Calculated properties

Nb2NS2 in P63/mmc was studied in r²SCAN+rVV10, where its largest atomic moment equals 0.14 μB, its magnetisation equals 0.10 T, its size of the spin polarisation at Fermi level equals 55 % and its lead of parallel spins over the best other order equals 11 meV per magnetic atom.
ScZr2Fe in Cmcm was studied in DFT (LDA), where its formation energy equals -0.1 eV per atom.
CaMn(CO3)2 in P21/c was studied in r²SCAN+U, where its density equals 3.11 g/cm³. Experimentally, CaMn(CO3)2 (kutnohorite, R-3) has a density of 3.12 g/cm³.
Within rev-vdW-DF2, RbAuS in Cmcm is found to have a theoretical band gap of 1.9 eV.
CsAu3S2 in P-3m1 was studied in DFT-HSE06, where its formation energy equals -0.6 eV per atom.
Within DFT-r2SCAN, K4PbO3 in Cc (spin-restricted) is found to have a volume of 23 Å³ per atom. When K4PbO3 (Pbca) is measured, the volume is 21.81 Å³/atom (diffraction).
Within DFT-r2SCAN, half-Heusler ScAuSn in F-43m is found to have a volume of 23 Å³ per atom. Experiment gives it a volume of 22.04 Å³/atom (diffraction).
Within DFT-r2SCAN, double perovskite NaLa2RuO6 is found to have a largest atomic moment of 1.58 μB, a magnetisation of 0.00 T and a lead of parallel spins over the best other order of -9 meV per magnetic atom. In the lab, it shows an ordered moment of 1.87 μB (monoclinic double perovskite, for Ru, 4 K, neutron powder diffraction).
Rb2Te in P6222 was studied in DFT-HSE06, where its theoretical least direct gap equals 1.66 eV.
MnMoO4 in C2/m was studied in r²SCAN+rVV10, where its largest atomic moment equals 2.98 μB, its magnetisation equals 0.00 T, its size of the spin polarisation at Fermi level equals 0.0 % and its lead of parallel spins over the best other order equals -82 meV per magnetic atom.
Within DFT-r2SCAN, Fe3GaAs in P-6m2 is found to have a net magnetic moment of 1.4 μB per atom.
PbPtCl6 in F-43m was studied in DFT-r2SCAN, where its formation energy equals -0.9 eV per atom.
Within DFT-PBE, CaCo4As3 in P4/mmm is found to have a formation energy of -0.4 eV per atom.
K6Ni5Mn6O23 in P1 was studied in r²SCAN+U, where its volume equals 13 Å³ per atom.
Within DFT-r2SCAN, La3TaAs5 in P63/mcm is found to have a volume of 23 Å³ per atom.
SnP2S6 in R3 was studied in DFT-HSE06, where its theoretical band gap equals 2.0 eV. Experimentally, it has a band gap of 2.3 eV (layered rhombohedral R3, single crystal, UV-Vis-NIR transmission).
matlockite-type CaIF in P4/nmm was studied in vdW-DF-cx, where its volume equals 24 Å³ per atom.
ordered Na0.8Li0.2F in Immm was studied in DFT-HSE06, where its theoretical least direct gap equals 8.87 eV.
NaFe2O4 in P-1 was studied in r²SCAN+U, where its net magnetic moment equals 0.0 μB per atom.
CsCdScSe3 in Cmcm was studied in r²SCAN+rVV10, where its net magnetic moment equals 0.0 μB per atom.
Within DFT-r2SCAN, Cr2O2(CO3) in C2/c is found to have a volume of 9 Å³ per atom.
TaBr5 in C2/m was studied in rev-vdW-DF2, where its volume equals 31 Å³ per atom.
AgLaMn2O6 in Imma was studied in DFT-PBE, where its theoretical least direct gap equals 0.11 eV.
CsAsF4 in P21 was studied in DFT-PBE, where its volume equals 23 Å³ per atom. When it is measured, the volume is 21.10 Å³/atom (diffraction).